Computed values

| Compound | Symmetry | System | Method | Remark | Result | expt. |
|---|---|---|---|---|---|---|
| ordered PbSe<sub>0.5</sub>Te<sub>0.5</sub> | Pmn2<sub>1</sub> | - | GW (G0W0@HSE06) | - | calculated smallest direct gap 0.999 eV | PbSe0.5Te0.5 (alloy, Fm-3m): band gap = 0.3 eV (300 K, optical gap) |
| HgCdBeTe<sub>3</sub> | P3m1 | - | hybrid DFT (HSE06) | - | volume 30.9 Å³ per atom | - |
| Al8As3Sb5 | R3m | R3m order with 12% unlike pairs | hybrid DFT (HSE06) | - | calculated smallest direct gap 1.167 eV; energy relative to the R3m order with 25% unlike pairs -0.925 meV/atom | - |
| ordered Ag<sub>2</sub>ZnSn<sub>0.5</sub>Si<sub>0.5</sub>O<sub>4</sub> | P1 | -1.6% isotropic strain within the (100) plane | MACE-MPA-0 (machine-learned potential) | - | volume 14.4 Å³ per atom | - |
| MnLiCs<sub>2</sub>Cl<sub>6</sub> | Fm-3m | - | SevenNet-l3i5 (machine-learned potential) | - | formation energy -1.63 eV per atom | - |
| Pb2In2S3Po2 | P-3m1 | +0.8% biaxial strain in the (0001) plane | hybrid DFT (HSE06) | - | calculated band gap 0.32 eV | - |
| ordered TiSnS<sub>2.5</sub>Se<sub>1.5</sub> | P3m1 | under 2 GPa | MACE-MPA-0+D3(BJ) (machine-learned potential) | - | volume 20.6 Å³ per atom | - |
| RuMg<sub>2</sub>H<sub>6</sub> | Fm-3m | - | r²SCAN-L | - | volume 7.9 Å³ per atom | - |
| Fe<sub>3</sub>Ge | Fm-3m | +1.5% axial strain in the [111] direction | WC | - | volume 11.2 Å³ per atom | unstrained Fe3Ge (P63/mmc): volume = 12.21 Å³/atom (diffraction) |
| Ag<sub>3</sub>Au<sub>8</sub> | C2/m | +3% (001) biaxial strain, out-of-plane dimension fixed | vdW-DF-cx | - | density of states within about 0.4 eV of the Fermi level 0.268 states/eV per atom; energy relative to the unstrained cell 31.10 meV/atom; mean in-plane stress, positive in tension 8.955 GPa | - |
| YCo2B2 | I4/mmm | - | r²SCAN-L | - | calculated band gap 0.00 eV | - |
| CrPt5 | Pm | +2.4% uniaxial strain along [010] | optB86b-vdW | - | density of states within about 0.4 eV of the Fermi level 1.236 states/eV per atom; largest spin moment on one atom 2.586 μB | - |
| Mg<sub>3</sub>Cd<sub>3</sub>Se<sub>2</sub>Te<sub>4</sub> | Cm | - | hybrid DFT (HSE06) | - | calculated smallest direct gap 2.167 eV | - |
| Ag6InSb | I4/mmm | - | DFT-PBEsol | - | elastic constant C33 142.7 GPa; elastic constant C44 39.16 GPa; Poisson's ratio (Hill average) 0.396; longitudinal speed of sound in a polycrystal 3.549 km/s; transverse speed of sound in a polycrystal 1.474 km/s; elastic Debye temperature 187.6 K | - |
| Ru<sub>7</sub>Ni<sub>2</sub> | Immm | - | PET-OMat-S (machine-learned potential) | - | lowest optical phonon at the zone centre (negative if imaginary) 66.56 cm⁻¹ | - |
| Ni<sub>2</sub>Mn<sub>2</sub>PtFe<sub>2</sub> | C2/m | - | DFT-PBEsol | - | density 10.53 g/cm³; mean distance to the nearest neighbour 2.480 Å; lattice constant a 8.500 Å; lattice constant b 3.465 Å; lattice constant c 5.763 Å; β of the conventional cell 96.94 ° | - |
| Pb<sub>2</sub>FeMn<sub>3</sub>F<sub>12</sub> | C2 | - | hybrid DFT (HSE06) | - | volume 15.6 Å³ per atom | - |
| CrCsSO<sub>6</sub> | P312 | same cell size and shape as CsMoSO<sub>6</sub> | mBEEF | - | magnetic moment 0.11 μB per atom | - |
| VNi2Al | P4/mmm | - | DFT (r2SCAN) | - | lattice constant a 2.650 Å; lattice constant c 6.667 Å; density 6.928 g/cm³; mean distance to the nearest neighbour 2.483 Å; shortest distance from Al to its first shell of neighbours 2.458 Å; longest distance from Al to its first shell of neighbours 2.650 Å | - |
| Au<sub>3</sub>Ag<sub>2</sub>MgLi | C2 | - | DFT-PBEsol | - | elastic Debye temperature 205.0 K | - |
| WHf<sub>2</sub>S<sub>5</sub>Te | P3m1 | - | rVV10 | - | lowest optical phonon at the zone centre (negative if imaginary) 19.76 cm⁻¹ | - |
| PbH<sub>4</sub> | C2/c | under 2 GPa | HSE06+D3 | - | volume 12.9 Å³ per atom | - |
| Ti<sub>2</sub>PbSr<sub>3</sub>O<sub>9</sub> | P-3m1 | - | DFT (r2SCAN) | doubtful | hole mass (harmonic mean over directions) 1.165 m_e | - |
| Ga<sub>2</sub>Cd | I4/mmm | - | SCAN | doubtful | density of states within about 0.2 eV of the Fermi level 0.391 states/eV per atom; mean Fermi velocity 12.29 10⁵ m/s | - |